beta-TaNO, (001) surface, 10.3 Å thick film; PBE0@PBE; EA: 4.2 eV
VTaC<sub>2</sub> in R-3m, (11-20) surface, 6.2 Å thick film; BLYP; vacuum work function: 3.6 eV
ordered Mg<sub>0.5</sub>Zn<sub>0.5</sub>Al<sub>2</sub>O<sub>4</sub> in F-43m; MACE-MPA-0+D3(BJ) (machine-learned potential); shear modulus (VRH average): 101.4 GPa; E<sub>VRH</sub>: 260.9 GPa; largest normal-mode wavenumber at the simulation cell's Brillouin-zone center: 745.5 cm^-1; ZnAl<sub>2</sub>O<sub>4</sub>–MgAl<sub>2</sub>O<sub>4</sub> mixing energy (Fd-3m endmembers as reference): -3.363 meV/atom; isotropic Poisson ratio (VRH): 0.287; longitudinal sound velocity v<sub>l</sub> (polycrystalline): 9.156 km/s
ordered NbAs<sub>0.5</sub>P<sub>0.5</sub> in Pc, (010) surface, 19.1 Å thick film; DFT-PBEsol; ⟨d<sub>NN</sub>⟩: 2.519 angstrom; vertical distance between the film's topmost and bottommost nuclei: 18.25 angstrom; shortest interatomic contact: 2.384 angstrom
GaAl3PAs3 in Cm; WC; volume per atom: 22 Å³ per atom
HfZn<sub>2</sub>GeO<sub>6</sub> in R3, Nb replacing Ge, 1 out of 4; rSCAN (remark: doubtful: it includes the strain energy of another functional's geometry); substitution energy E<sub>sub</sub>: -1.4 eV
Mo<sub>2</sub>NbCN<sub>2</sub> in P3m1, neutral interstitial H, 24-site supercell, all Δμ = 0 relative to the elemental phases; DFT-PBEsol (remark: doubtful: it includes the strain energy of another functional's geometry); defect formation enthalpy ΔH<sub>f</sub>: 0.7 eV
Ag<sub>3</sub>Ca<sub>3</sub>P<sub>2</sub>As in P-62m; DFT-PBEsol (remark: doubtful); single-crystal elastic constant C44: 50.18 GPa; isotropic Poisson ratio (VRH): 0.247; longitudinal sound velocity v<sub>l</sub> (polycrystalline): 5.008 km/s; polycrystalline transverse sound velocity: 2.903 km/s; elastic Debye temperature θ<sub>D</sub>: 355.4 K
CrPS<sub>4</sub> in C2/m, two-dimensional (2D) nanosheet, 2 layers thick; rev-vdW-DF2; IP: 5.8 eV
InGaAlN3 in Cm; SevenNet-0 (machine-learned potential); volume per atom: 13 Å³ per atom
ZnTe in F-43m, (110) surface, 10.9 Å film; PBE+D3(BJ); IP: 5.2 eV [measured: ionisation energy 5.76 eV ((110) face)]
Mo<sub>3</sub>TiC<sub>2</sub>N<sub>2</sub> in P-3m1, (11-20) surface, 7.1 Å thick film; DFT (LDA); density of states within about 0.2 eV of the Fermi energy: 0.578 states/eV per atom
Ga<sub>3</sub>ScC<sub>3</sub> in P-6m2; r2SCAN+D3(BJ); calculated band-gap energy: 0.0 eV
CoCu in P-3m1; MACE-MPA-0 (machine-learned potential); shear modulus (VRH average): 63.58 GPa; E<sub>VRH</sub>: 167.4 GPa; single-crystal elastic constant C11: 270.3 GPa; single-crystal elastic constant C12: 111.2 GPa; single-crystal elastic constant C13: 79.80 GPa; single-crystal elastic constant C33: 284.6 GPa
rock-salt PbS, (001) surface, 15.0 Å thick film; WC; calculated smallest direct gap: 0.746 eV [measured: bulk PbS (rocksalt, Fm-3m): smallest direct gap 0.41 eV (300 K)]
Li2TaNbO6 in R3; DFT-PBE; elastic Debye temperature θ<sub>D</sub>: 515.6 K
B3 AlAs, (110) surface, 4.1 Å thick film; HSE06@PBE; calculated smallest direct gap: 2.843 eV [measured: bulk AlAs (F-43m): smallest direct gap 3.1 eV]
HfTa3WC5 in Cm, neutral C vacancy (site 4 of 5), 30-atom cell, from the pure elements; SevenNet-0 (machine-learned potential); defect formation enthalpy ΔH<sub>f</sub>: -0.3 eV
M'-YTaO4 in P2/c, (010) surface, 5.5 Å film; DFT-PBE; surface formation energy: 0.5 J/m²
VNbTa<sub>2</sub>O<sub>10</sub> in Pm, N replacing O (site 2 of 10), x_N = 5%; r2SCAN+rVV10; total spin magnetic moment of the cell: 1 Bohr magnetons; maximum site-projected spin moment: 0.545 Bohr magnetons
ordered SnSe<sub>0.5</sub>Te<sub>0.5</sub> in R-3m, Bi replacing Sn, 1 out of 14; DFT-PBEsol; substitution energy E<sub>sub</sub>: 0.7 eV
ordered Ga<sub>0.5</sub>Al<sub>0.5</sub>P<sub>0.5</sub>As<sub>0.5</sub> in R3m, In replacing Al, 1 out of 7; MACE-MPA-0 (machine-learned potential); substitution energy E<sub>sub</sub>: 0.9 eV
MoWNb in Fmm2, (010) surface, 6.8 Å thick film; DFT-PBEsol; vacuum work function: 4.8 eV
WTe2, I substituting for Te in a sheet, 1 in 24; DFT-PBEsol (remark: doubtful); vacuum work function: 3.6 eV
NiPtFe in P3m1, (11-20) surface, 6.7 Å thick film; DFT (LDA); net magnetization: 1.3 μ_B/atom
B<sub>3</sub>P<sub>2</sub>Sb in I-4m2; HSE06@PBE; calculated band-gap energy: 1.1 eV
In<sub>4</sub>Ni in Ccce, (110) surface, 10.9 Å thick film; DFT-PBE; vacuum work function: 3.7 eV
monoclinic GaTe in C2/m, two-dimensional (2D) nanosheet, 1 monolayer; PBE0@PBE; IP: 5.6 eV [measured: GaTe (C2/m): ionisation energy 4.95 eV]
Zn<sub>3</sub>S<sub>2</sub>Se in Cm; hybrid DFT (HSE06); calculated largest energy gap near the Fermi level: 2.868 eV; calculated occupied-unoccupied gap: 2.868 eV
NbRu2Al in Fm-3m, Pb substituting for Al, 1 in 8; DFT-PBEsol; substitution energy E<sub>sub</sub>: 2.9 eV
WGe<sub>2</sub> in I4/mmm, Sn replacing Ge, 1 out of 18; DFT (r2SCAN); density of states within about 0.4 eV of the Fermi energy: 0.228 states/eV per atom
AuCoZr<sub>4</sub> in I422; MACE-MPA-0 (machine-learned potential); volume per atom: 20 Å³ per atom